DFT results

crystal	symmetry	case	method	remark	result	expt.
NiPt₂Fe	P4/mmm, tetragonal	biaxial ε_∥ = -0.5%, (001) plane	PBEsol	-	mean atomic volume 13.1 Å3/atom	-
ordered SrS₀.₅Se₀.₅	R3m, rhombohedral	-	DD-RSH-CAM	-	theoretical bandgap 3.89 eV	-
RbCdYBrCl5	P1	-	HSE06	-	mean Cl–neighbor distance (2 nearest neighbors) 2.652 angstrom	-
In2Ga2AlAs5	Imm2	on the lattice of In2Ga2AlP5	r2SCAN	-	mean nearest-neighbour distance 2.403 angstrom; mean distance between the arsenic site and the 4 closest atoms 2.444 angstrom	-
Hg2Zn4SeTe5	P3m1	-	HSE06	-	theoretical bandgap 0.51 eV	-
TlCu2Bi	Pmmn	-	PET-OMat-S (machine-learned potential)	-	lowest zone-center optical phonon frequency (negative if imaginary) 28.07 cm^-1	-
BiYO₂I₂	P4mm, tetragonal	biaxial ε_∥ = +1%, (001) plane	evGW@r2SCAN	-	theoretical minimum vertical band gap 3.853 eV	-
HfSSe	P3m1, trigonal	at p = 1 GPa	HSE06+D3(BJ)	without LO-TO splitting	highest optical phonon frequency at Γ 343 cm^-1	-
VMgO₃	Cmcm, orthorhombic	-2% strain applied along the [001] axis	HISS	-	theoretical bandgap 5.56 eV	-
FeFrF₆	R3̄m, rhombohedral	at the lattice parameters of FrRuF₆	HSE06	doubtful: two programs disagree under PBEsol	maximum spin magnetic moment on a single atom 2.630 Bohr magnetons	-
Pb3SeTe2	Immm	-	r2SCAN	-	mean atomic volume 33.1 Å3/atom	-
Bi₂Au₆In₃Sb	P1, triclinic	-	optB88-vdW	doubtful: it includes the strain energy of another functional's geometry	enthalpy of formation -0.03 eV/atom	-
Cd2HgS3	P-4m2	-	PBEsol	-	theoretical minimum vertical band gap 0.427 eV	-
Y₂Ge₂O₇	C2/m, monoclinic	biaxial ε_∥ = +1%, (001) plane	PBEsol+SOC	-	mean atomic volume 14.1 Å3/atom	unstrained Y2Ge2O7 (P41212): volume = 13.02 Å³/atom (diffraction)
Ni₂Ti	Fd3̄m, cubic	-	PBEsol	-	VRH Poisson's ratio 0.291; polycrystalline longitudinal sound velocity 6.676 km s⁻¹; transverse sound velocity v_t of the polycrystalline aggregate 3.623 km s⁻¹; Debye temperature Θ_D from the average sound velocity 524.5 K	-
ZnMg₅S₂Te₄	P3m1, trigonal	biaxial ε_∥ = -1.2%, (0001) plane	PET-MAD-S 1.6 (machine-learned potential)	-	mean atomic volume 28.4 Å3/atom	-
Li2RaPbSe4	I-42m	-	HISS	-	theoretical minimum vertical band gap 2.124 eV; m_h* (harmonic average over directions) 0.776 m_0; Hill-averaged shear modulus G_H 16.38 GPa; E_VRH 42.22 GPa; elastic constant C11 59.15 GPa; elastic constant C12 28.44 GPa	-
Mg3Hg3S4Se2	P4mm	-	PBEsol	-	DOS within ~0.4 eV of E_F 0.238 states/eV per atom; Hill-averaged shear modulus G_H 32.06 GPa; E_VRH 84.06 GPa; elastic constant C11 127.5 GPa; elastic constant C12 54.98 GPa; elastic constant C13 50.08 GPa	-
NiPt₂Ru₃	P4/mmm, tetragonal	biaxial ε_∥ = +0.75%, (100) plane	PBEsol	without LO-TO splitting	highest optical phonon frequency at Γ 244 cm^-1	-
cubic SrCl₂	-	-	r2SCAN	-	theoretical minimum vertical band gap 6.034 eV	band gap = 7.5 eV (Cl K and L2)
GaInBa₆O₁₀	I4̄2m, tetragonal	(001) plane strained biaxially by +3%, remaining dimensions unchanged	r2SCAN	-	theoretical bandgap 0.00 eV	-
Zr₂N₂Se	P6₃/mmc, hexagonal	-	HISS	-	theoretical bandgap 1.55 eV	-
PbNa₂Br₄	Cmmm, orthorhombic	-	PBEsol	without LO-TO splitting	highest optical phonon frequency at Γ 172 cm^-1	-
Au₃Mo	P6₃/mmc, hexagonal	-	HSE06	-	DOS within ~0.2 eV of E_F 0.547 states/eV per atom	-
CoV₂	I4/mcm, tetragonal	at the lattice parameters of Ta₂Co	HSE06	-	DOS within ~0.2 eV of E_F 0.926 states/eV per atom	-
PbF₃	Fm3̄m, cubic	-	PET-MAD-S 1.6 (machine-learned potential)	-	enthalpy of formation -2.30 eV/atom	-
PtBa₃O₄	I4/mmm, tetragonal	-	HISS	without LO-TO splitting	highest optical phonon frequency at Γ 666 cm^-1	-
GaInNa₂H₄	Amm2, orthorhombic	+2.4% strain applied along the [001] axis	HSE06	without LO-TO splitting	highest optical phonon frequency at Γ 1639 cm^-1	-
MgYAlPb2	P3m1	-	r2SCAN+SOC	-	enthalpy of formation -0.31 eV/atom	-
FeB-type HfSi	-	at p = 7.5 GPa	PBEsol	-	DOS within ~0.2 eV of E_F 0.215 states/eV per atom	-
ordered Mg₀.₅Cd₀.₅Te	R3m, rhombohedral	-3% strain applied along the [0001] axis	r2SCAN	-	mean atomic volume 34.0 Å3/atom	-
Ba₂N₂H	C2/c, monoclinic	biaxial ε_∥ = +1%, (001) plane	r2SCAN	-	lowest zone-center optical phonon frequency (negative if imaginary) 59.35 cm^-1	-